WFeP2 (P63/mmc); DFT (r2SCAN); cell volume per atom: 13.4 Å³/atom
V$_2$O$_3$ (Cmc2$_1$); DFT (PBE); cell volume per atom: 16.2 Å³/atom [lab value: V2O3 (R-3c): volume = 9.91 Å³/atom (diffraction)]